First-principles data

- Ba2Pd3P3 (space group Immm): PET-OMat-S (machine-learned potential) volume 21.1 Å³/atom
- titanium vanadium fluoride TiVF6 (space group I4/mmm, #139): r²SCAN volume 14.8 Å³/atom
- Ag2NiAu intermetallic (space group P4/mmm, #123): r²SCAN mean Fermi velocity 4.876 10⁵ m/s
- ZrRuFePb intermetallic (space group F-43m, #216): WC density of states within about 0.2 eV of the Fermi level 0.275 states/eV per atom, mean Fermi velocity 2.136 10⁵ m/s
- cesium indium molybdenum oxide CsInMo2O8 (space group P-3m1, #164), +2.4% uniaxial strain along [11-20], other dimensions held: HSE06 mean distance to the nearest neighbour 1.914 Å, shortest distance from Cs to its first shell of neighbours 3.358 Å, longest distance from Cs to its first shell of neighbours 3.517 Å
- lanthanum cerium tin oxide LaCe2SnO (space group P4/mmm, #123): r²SCAN (remark: doubtful) volume 24.8 Å³/atom
- sodium oxide Na2O (space group P-3m1, #164): CAM-B3LYP (remark: doubtful: it includes the strain energy of another functional's geometry) energy relative to the R-3m structure 76.94 meV/atom
- scheelite-type BaWO4 (space group I41/a): r²SCAN lattice constant a 5.653 Å, lattice constant c 12.66 Å, density 6.323 g/cm³, mean distance to the nearest neighbour 1.952 Å, shortest distance from W to its first shell of neighbours 1.794 Å, longest distance from W to its first shell of neighbours 1.794 Å [measured: a = 5.604, c = 12.708 Å (X-ray powder diffraction), density = 6.4 g/cm³ (tetragonal)]